Q: What does r2SCAN give for body-centered cubic Pb (+1% uniaxial strain along [001])?
A: The atomic volume is 30.9 Å3/atom.
In the lab, unstrained Pb (Fm-3m) shows a volume of 30.32 Å³/atom (diffraction).

Task: estimate the SevenNet-0 (machine-learned potential) result for Co5Ni3Fe2 (Amm2).
Answer: lowest zone-centre optic mode frequency (negative when imaginary) 67.88 cm-1

Task: estimate the PBEsol result for HfSiSe (P4/nmm, tetragonal) (+2% biaxial strain in the (100) plane, other dimensions held).
Answer: E_strain 11.32 meV atom⁻¹ and average in-plane stress (tensile positive) 5.059 GPa

Task: estimate the r²SCAN+D4 result for C2H4S2 (Pna21) (+1.5% shear strain between [010] and [100]).
Answer: tangential stress 0.027 GPa

Q: What does PBEsol give for LaLi5 (F-43m)?
A: The formation energy is 0.09 eV/atom.

Task: estimate the PET-OMat-S (machine-learned potential) result for GaAsS₄ (I4̄, tetragonal) (on the lattice of InAsS4).
Answer: Hill-averaged shear modulus G_H 10.20 GPa, VRH Young's modulus 23.64 GPa, second-order elastic constant C11 24.96 GPa, second-order elastic constant C12 -3.67 GPa, second-order elastic constant C13 10.57 GPa and second-order elastic constant C33 26.82 GPa

Task: estimate the HSE06+D3 result for PbF₄ (C2/c, monoclinic) (remark: doubtful: two programs disagree under rVV10).
Answer: lattice constant c 7.153 Å

Task: estimate the SOGGA result for Mn₃Co₄Pb (P4/mmm, tetragonal) (on the lattice of Mn3Co4Ge).
Answer: calculated band gap 0.00 eV

Task: estimate the HSE06 result for FeNi2Ga (P4/mmm) (at 2.5 GPa).
Answer: net spin moment 0.99 μB per atom
When FeNi2Ga (orthorhombic martensite) at ambient pressure is measured, the saturation moment per atom is 0.792 μB (5 K).

Q: What does LDA give for Pb₆SSe₄Te (P3m1, trigonal) (remark: doubtful: it includes the strain energy of another functional's geometry)?
A: The formation energy is -0.49 eV/atom.

Task: estimate the r2SCAN result for Zr₂MnIr₂CuAl₂ (P4̄m2, tetragonal) (P-4m2 order with 100% unlike pairs).
Answer: lattice parameter a 4.401 Å, lattice constant c 6.286 Å, calculated density 10.08 g/cm3 and average nearest-neighbor distance 2.689 Å

Q: What does PBEsol give for Mn₅Ni (Pmmm, orthorhombic)?
A: The atomic volume is 10.4 Å3/atom.